Computed values

* α-cristobalite silica [P4₁2₁2, tetragonal], uniaxial strain ε = +1% along [001]: SevenNet-l3i5 (machine-learned potential) lowest optical phonon at the zone centre (negative if imaginary) 15.47 cm⁻¹
* Pd2 Ti1 Zn1 [P4/mmm, tetragonal], biaxially strained by +3% in the (001) plane: GGA-PBEsol lattice constant a 3.316 Å, lattice constant c 5.491 Å, density 8.967 g/cm³, mean distance to the nearest neighbour 2.716 Å, shortest distance from Zn to its first shell of neighbours 2.715 Å, longest distance from Zn to its first shell of neighbours 2.745 Å
* Ge1 O4 Sn2 Zn1 [P4mm, tetragonal]: rev-vdW-DF2 volume 16.8 Å³ per atom
* iron(II) fluoride [P4₂/mnm, tetragonal]: r²SCAN largest spin moment on one atom 3.585 μB [measured: ordered moment 4 μB (for Fe, 23 K)]
* SrCa2F6 [P-3m1], -2.4% biaxial strain in the (0001) plane: HSE06@PBE theoretical smallest direct gap 9.617 eV
* Ge1 Hf2 O8 Zr1 [Cm, monoclinic], at the lattice parameters of Hf₂TiGeO₈: r²SCAN mean electron effective mass 0.91 electron masses
* Ga1 N2 Y1 [P4̄m2, tetragonal], uniaxial strain ε = -0.75% along [001]: HSE06@PBE theoretical smallest direct gap 2.790 eV
* Si8 Ti1 W3 [Immm, orthorhombic]: PET-OMat-S (machine-learned potential) shear modulus (Hill average) 143.4 GPa, Young's modulus (Hill average) 345.7 GPa
* Co1 Fe2 Ni1 [P4/mmm, tetragonal]: GGA-PBE formation energy 0.00 eV per atom
* orthorhombic perovskite rubidium niobate: PW91 theoretical band gap 2.22 eV
* AuNiPdSn [P3m1]: SevenNet-l3i5 (machine-learned potential) bulk modulus 95 GPa
* Ca1 Ge2 Pd2 [I4/mmm, tetragonal], biaxially strained by +1.5% in the (001) plane: r²SCAN lattice constant a 4.353 Å, lattice constant c 10.01 Å, density 6.968 g/cm³, mean distance to the nearest neighbour 2.671 Å, shortest distance from Ge to its first shell of neighbours 2.509 Å, longest distance from Ge to its first shell of neighbours 2.512 Å [measured: unstrained Ca1 Ge2 Pd2 (ThCr2Si2-type tetragonal, I4/mmm): a = 4.322, c = 9.967 Å (300 K, powder XRD)]
* Ti2SeTe3 [P-3m1]: LDA (remark: doubtful: it includes the strain energy of another functional's geometry) formation energy -0.70 eV per atom
* gold [Im3̄m, cubic]: WC mean Fermi velocity 14.03 10⁵ m/s
* HfSi3O8 [C2/m]: GGA-PBE volume 9.1 Å³ per atom
* aluminum nitride [P6₃/mmc, hexagonal]: PBE+D3 shear modulus (Hill average) 184.3 GPa, Young's modulus (Hill average) 443.1 GPa, energy relative to the wurtzite structure 304.5 meV/atom [measured: AlN (P63mc): shear modulus 127 GPa (ceramic, hot pressed, 1% porosity), Young's modulus 340 GPa (98% AlN ceramic)]
* La1 Lu1 O6 Sc2 [R32, rhombohedral]: SevenNet-0 (machine-learned potential) lowest optical phonon at the zone centre (negative if imaginary) -158.3 cm⁻¹
* BaCaSb4O12 [P-31m], +1.6% biaxial strain in the (0001) plane: GGA-PBE volume 16.0 Å³ per atom
* CdI2-type ferrous chloride, input structure in space group C2/m: GGA-PBE net magnetic moment 1.33 μB per atom [measured: FeCl2 (R-3m): saturation moment per atom 1.467 μB (single crystal, in a saturating field, 4.2 K, saturation magnetisation above the metamagnetic transition)]
* Mo1 N3 Zr2 [P3̄m1, trigonal], biaxially strained by +2% in the (0001) plane: LDA density of states within about 0.2 eV of the Fermi level 0.567 states/eV per atom
* In6 N5 P1 [Cm, monoclinic]: GGA-PBE volume 17.6 Å³ per atom
* C1 Nd1 Rh3 [Pm3̄m, cubic], biaxially strained by -0.75% in the (001) plane: PET-OMat-S (machine-learned potential) energy relative to the unstrained cell 1.201 meV/atom, mean in-plane stress, positive in tension -1.713 GPa
* YNiC2 [Amm2], -3% biaxial strain in the (001) plane: r²SCAN density of states within about 0.2 eV of the Fermi level 0.325 states/eV per atom, mean Fermi velocity 3.554 10⁵ m/s, energy relative to the unstrained cell 21.77 meV/atom, mean in-plane stress, positive in tension -9.942 GPa
* Si4 Ta1 Ti3 [Pmmm, orthorhombic], uniaxial strain ε = -2% along [001]: GGA-PBE theoretical band gap 0.00 eV